DFT results

compound, space group, case, measured, theory, remark, result
BaAg5, F-43m, -, -, PET-OMat-S (machine-learned potential), -, arithmetic mean of the Voigt and Reuss shear moduli 6.78 GPa; VRH-averaged elastic modulus E 19.51 GPa; stiffness matrix element C11 61.23 GPa; stiffness matrix element C12 48.38 GPa; stiffness matrix element C44 7.03 GPa; VRH Poisson's ratio 0.438
TiZnAgCuS₄, I4̄, -, -, r²SCAN, -, mass per unit volume 4.239 g/cc; mean NN distance 2.325 angstrom; lattice constant a 5.463 angstrom; cell length c 10.84 angstrom; mean distance between the titanium site and the 4 closest atoms 2.294 angstrom
Al2SiSe, I-42d, -, -, r2SCAN+D3(BJ), -, static dielectric constant ε_0 11.6
Sc3Sn, P63/mmc, on the lattice of Ti3Sn, -, r2SCAN+SOC, -, calculated bandgap 0.00 eV
gamma′-tetracobalt nitride, -, +3% equibiaxial strain in (111), -, r²SCAN, -, lowest zone-centre optic mode frequency (negative when imaginary) 102.2 1/cm
GaAgPtPd, I4/mmm, -, -, WC, -, formation enthalpy -0.44 eV/atom
GaInSSe, P3m1, -0.75% equibiaxial strain in (0001), -, PBEsol on HSE06 bands + spin-orbit coupling, -, "isotropically averaged electron mobility μ_e at 300 K 533.7 cm²/(V s); average in-plane electron mobility at 300 K (strain plane) 500.0 cm²/(V s); electron mobility μ_e normal to the strain plane at 300 K 601.1 cm²/(V s); hole mobility μ_h at 300 K (averaged over directions) 70.36 cm²/(V s); hole mobility at 300 K averaged over directions in the strained plane 23.73 cm²/(V s); p-type carrier mobility at 300 K, perpendicular to the plane of applied strain 163.6 cm²/(V s)"
rhombohedral perovskite potassium niobate, -, -, KNbO3 (P4mm): volume = 12.98 Å³/atom (diffraction), HSE06, -, V/N 13.0 Å3/atom
AgBa₂, I4/mcm, at the lattice parameters of Ca₂Ag, -, r2SCAN+SOC, -, calculated bandgap 0.00 eV
hexagonal diamond Si, P63/mmc, -1% uniaxial strain along [0001], "unstrained Si (Fd-3m): thermal conductivity = 157 W/(m K) (intrinsic, pure); unstrained Si (diamond cubic, Fd-3m): thermal conductivity = 150 W/(m K) (300 K); unstrained Si (diamond, Fd-3m): thermal conductivity = 1.48 W/(cm K) (300 K)", PBEsol, -, "lowest zone-centre optic mode frequency (negative when imaginary) 88.57 1/cm; direction-averaged lattice contribution to the thermal conductivity at 300 K 102.5 W/mK; phonon thermal conductivity κ_ph in the plane normal to c at 300 K 105.6 W/mK; κ_L,c(300 K) 96.29 W/mK; average lattice thermal conductivity of the isotopically pure crystal at 300 K 107.4 W/mK"
cubic titanium trialuminide, -, +0.5% equibiaxial strain in (001), -, PET-MAD-S 1.6 (machine-learned potential), -, energy relative to the unstrained structure 0.350 meV/atom; avg. in-plane stress (+ = tension) 0.806 GPa
InSc₂BN₄, R3m, -, -, rev-vdW-DF2, -, V/N 10.3 Å3/atom
V7W, I4/mmm, -, -, OFR2, -, N(E) within ~0.2 eV of E_F 1.560 states/eV per atom
Ga₂Al₅As₅Bi₂, R3m, -, -, r²SCAN, without LO-TO splitting, highest Γ-point phonon frequency 369 1/cm
Y₄NO₃, Pm3̄m, -, -, AM05, -, N(E) within ~0.2 eV of E_F 0.272 states/eV per atom
NiAs-type scandium monotelluride, -, +2% uniaxial strain parallel to [11̄00], -, HSE06, -, lowest zone-centre optic mode frequency (negative when imaginary) 120.2 1/cm
Mn₃Si (trimanganese silicide), Pm3̄n, -, -, HSE06, doubtful, incompressibility 66 GPa
RuPt, P4/mmm, -, -, MACE-MPA-0 (machine-learned potential), without LO-TO splitting, highest Γ-point phonon frequency 158 1/cm
Co₃MoCr₂Ta₆, Immm, -, -, r²SCAN, -, V/N 14.9 Å3/atom
La2AlGe, Amm2, -, -, PBEsol, -, formation enthalpy -0.65 eV/atom
AlScBa, I4/mmm, -, -, r2SCAN+SOC, -, V/N 32.9 Å3/atom
indium monotelluride-II, -, -1.2% equibiaxial strain in (111), "unstrained InTe (tetragonal TlSe-type, I4/mcm): band gap = 0.4 eV (77 K, scanning tunnelling spectroscopy)", TM, -, calculated bandgap 0.00 eV
Mg₂PN₃, Cmc2₁, -1% equibiaxial strain in (100), -, r²SCAN, -, lowest zone-centre optic mode frequency (negative when imaginary) 247.1 1/cm; ⟨ε_∞⟩ 3.959; static refractive index n(0) averaged over directions 1.990
La4Sc2O9, P3m1, on the lattice of La4Y2O9, -, r2SCANh, -, calculated bandgap 4.32 eV